{"compound": "monoclinic AlBr3", "space_group": "P21/c", "method": "rev-vdW-DF2", "heat of formation [eV/atom]": -1.09, "experiment": "formation enthalpy -511.3 kJ/mol (monoclinic, 298 K)"}
{"compound": "wolframite TaInO4", "system": "on the r2SCAN structure", "method": "r2SCANh", "computed minimum vertical gap between the valence and conduction bands [eV]": 5.31}
{"compound": "orthorhombic Zn2PN3", "space_group": "Cmc21", "method": "PBE", "heat of formation [eV/atom]": -0.35}
{"compound": "zinc-blende ZnSe", "space_group": "F-43m", "method": "PET-OMATPES (a learned potential that was trained on r2SCAN), at its own relaxed structure and not DFT's", "cell volume per atom [Å^3/atom]": 22.7, "experiment": "volume 22.76 Å³/atom (diffraction)"}
{"compound": "β-AlK3F6", "method": "RPBE", "heat of formation [eV/atom]": -3.06, "experiment": "AlK3F6 (tetragonal, I41/a): formation enthalpy -3326.3 kJ/mol (298 K)"}
{"compound": "orthorhombic Ba3P3O10Cl", "space_group": "Pca21", "method": "SCAN", "unit cell dimension a [Å]": 14.240, "unit-cell parameter b [Å]": 5.590, "c-axis length [Å]": 14.171, "experiment": "a = 14.277, b = 5.597, c = 14.159 Å (293 K, diffraction, on the paper's own axes)"}
{"compound": "quartz-type GaAsO4", "method": "vdW-DF3-opt2", "bulk modulus B0 [GPa]": 37}
{"compound": "orthorhombic SnSr2S3F2", "space_group": "Pnma", "method": "optB86b-vdW", "cell volume per atom [Å^3/atom]": 20.8, "experiment": "volume 20.79 Å³/atom (diffraction)"}